Crystal & Space group & Case & Theory & Remark & Result & lab value \\
\hline
ZnWO4 & P2/c & (001) surface, 7.4 Å film & DFT-PBEsol & - & ionization energy 7.60 eV & - \\
GaAl3P3As & No. 160 & (11-20) slab, 7.8 Å thick film & hybrid DFT (HSE06) & - & ionization energy 6.02 eV & - \\
Ga3PAs2 & No. 44 & (100) slab, 7.9 Å thick film & DFT-PBEsol & - & mean distance to the nearest neighbour 2.369 Å; distance between the film's outermost nuclei 6.502 Å; shortest distance between two atoms 2.324 Å & - \\
RuFe2Ni & No. 123 & (110) slab, 6.3 Å thick film & DFT-PBEsol & - & net magnetic moment 1.38 μB/atom & - \\
Co3Ni3Sb2 & No. 99 & - & PET-OMat-S (machine-learned potential) & - & formation energy -0.04 eV/atom & - \\
CdI2-type FeI2 & - & neutral point defect Fe_i, iodine-rich, 24 atoms/cell & PET-OMat-S (machine-learned potential) & doubtful: it includes the strain energy of another functional's geometry & formation energy 2.02 eV & - \\
K2Pb2Si2O7 & P-3 & - & DFT-PBEsol & doubtful & hole mass (harmonic mean over directions) 2.442 m_e & - \\
epsilon-InSe & - & two-dimensional (2D) nanosheet, 3L & PBEsol+D3(BJ) & - & electron affinity 4.78 eV & InSe (layered, R3m): electron affinity = 4.45 eV (few layers) \\